GGA-PBE predicts that Mn(Ga) in GaN (1 in 18) (remark: doubtful) has a net magnetic moment of the simulation cell (spin only) of 4 Bohr magnetons.
GGA-PBEsol gives Ni(Ru) (site 2 of 4) in RuCo in P3m1 (6.25% Ni) a density of electronic states g(E) within roughly 0.4 eV on either side of the Fermi level of 1.181 states/eV per atom, a spin polarization near EF of -3.48 %, a net magnetic moment of the simulation cell (spin only) of 17.78 Bohr magnetons and a largest on-site spin moment of 1.444 Bohr magnetons.
GGA-PBEsol predicts that neutral Mg(i) in α-Mg (36-atom cell) has a density of electronic states g(E) within roughly 0.4 eV on either side of the Fermi level of 0.385 states/eV per atom.
As measured, ZrSiO4 (I41/amd) has a = 6.604, c = 5.979 Å (zircon, powder, synthetic, undoped, X-ray diffraction). GGA-PBEsol predicts that zircon (ZrSiO4) has a lattice constant a of 6.618 Å and a cell length c of 5.986 Å.
r²SCAN gives a neutral C vacancy (site 3 of 6) in PbSi5C6 in P3m1 (36-atom cell) (remark: doubtful: the moment doesn't fit the electron count, so bands are partly filled on this k-mesh) a net magnetic moment of the simulation cell (spin only) of 0.642 Bohr magnetons and a largest on-site spin moment of 0.073 Bohr magnetons.
When Cd0.25Zn0.75O (alloy, P63mc) is measured, the band gap is 2.46 eV (film, near-band-edge luminescence). HSE06 gives Ag(Zn) (site 2 of 3) in ordered Cd0.25Zn0.75O in Pm (under -1.5% of biaxial strain in the (001) plane (on the ordered crystal's own axes), 1 in 12) a calculated widest DOS gap near the Fermi level EF of 1.135 eV, a calculated occupied-unoccupied gap of 1.135 eV, a net magnetic moment of the simulation cell (spin only) of 1 Bohr magnetons and a largest on-site spin moment of 0.364 Bohr magnetons.
HSE06@PBE predicts that a neutral Si-on-C antisite (next to 1 Hf and 3 Si) in HfSiC2 in P3m1 (32-atom cell) has a calculated widest DOS gap near the Fermi level EF of 1.168 eV and a calculated occupied-unoccupied gap of 1.168 eV.
HSE06@PBE predicts that InGaSeTe in R3m has a calculated E_gap of 1.06 eV.
LDA predicts that wurtzite BP(10-10) (8.3 Å film) (remark: doubtful: it includes the strain energy of another functional's geometry) has a surface energy γ of 1.74 J m⁻².
r2SCAN+D4 gives a neutral O interstitial in rock-salt CsBr in Fm-3m (32-atom cell, Br-rich) (remark: doubtful: it includes the strain energy of another functional's geometry) a defect formation enthalpy ΔHf of 1.17 eV.
GGA-PBEsol gives a two-dimensional structure of HfTaS2Te2 a lattice constant a of 3.533 Å, a b lattice parameter of 6.217 Å and an out-of-plane distance between the outermost atoms of 3.877 Å.
GGA-PBE gives the (001) facet of vaesite (NiS2) (5.5 Å film) (remark: doubtful: it includes the strain energy of another functional's geometry) a surface energy γ of 0.23 J m⁻².
PW91 predicts that L12 ScIn3(111) (5.1 Å film) has an electron work function of 3.50 eV.
GGA-PBEsol predicts that Ba2SrSi6(010) in C2/m (6.0 Å film) has a mean nearest-neighbour distance of 2.723 Å, a slab thickness between the outermost nuclei of 4.738 Å and a shortest nearest-neighbor distance of 2.359 Å.
LDA gives NbMo5 in Cmmm a cell volume per atom of 15.4 Å^3/atom.
PET-OMAD-S (machine-learned potential) predicts that neutral Mo(i) in TiMoC in P3m1 (27-atom cell, from the pure elements) has a defect formation enthalpy ΔHf of 6.03 eV.